{"formula": "Cu2CdSnSeS3", "sg": "P1, No. 1", "xc": "r²SCAN", "calculated energy gap [eV]": 0.21}
{"formula": "Li3N", "sg": "P6/mmm, No. 191", "case": "under biaxial strain of -1% in the (0001) plane", "xc": "r2SCAN+D4", "static relative permittivity": 9.6, "experiment": "unstrained Li3N (P6/mmm): static permittivity = 6 (along c, infrared reflectivity)"}